Computed values

Formula  Symmetry  Case  Functional  Remark  Result  experimental value
Fe2Co3Pd4  C2/m  -  r2SCAN  -  magnetic moment 1.50 μB per atom  -
trigonal NaCrSe₂  #164  -  optPBE-vdW  -  cell volume per atom 21.2 Å^3/atom  NaCrSe2 (R-3m): volume = 20.34 Å³/atom (4 K, diffraction)
Ba4Zn2PNAs2  Pm  -1.5% biaxial strain in the (001) plane  r2SCAN  doubtful  electron effective mass 0.76 m₀  -
Yb2Eu2Bi2O  I4/mmm  -  HSE06  4f moments left out  magnetic moment 2.00 μB per atom  -
monoclinic Cr₃WTi₂C₆  #12  -4.5% uniaxial strain along [010], other dimensions held  PBEsol  -  average DOS within approximately ±0.4 eV of the Fermi level 0.696 states/eV per atom; max. atomic spin moment ms 0.002 Bohr magnetons; strain energy per atom 34.13 meV per atom; uniaxial stress (tension positive) -28.82 GPa  -
hexagonal W₂TiS₆  #187  -  LAK  doubtful: it includes the strain energy of another functional's geometry  heat of formation -1.00 eV per atom  -
cubic CoPd₇  #225  -  HSE06  -  average DOS within approximately ±0.2 eV of the Fermi level 0.485 states/eV per atom; spin polarisation near the Fermi level -67.28 %; G_VRH 61.44 GPa; E_VRH 164.3 GPa; C11 220.4 GPa; C12 142.5 GPa  -
Li2MgSn  F-43m  -  MS0  -  cell volume per atom 19.1 Å^3/atom  -